Simulation summary

1. magnesium metagermanate (space group P21/m), +1.2% biaxial strain in the (001) plane: HSE06+D3 calculated lowest direct band-gap energy E_dir 5.270 eV, E_strained − E_unstrained 2.642 meV atom⁻¹, direction-averaged in-plane stress σ_ip (positive for tension) 3.068 GPa; vs lab value: unstrained MgGeO3 (Pbca): optical gap = 5.68 eV (polycrystal, 295 K, diffuse reflectance)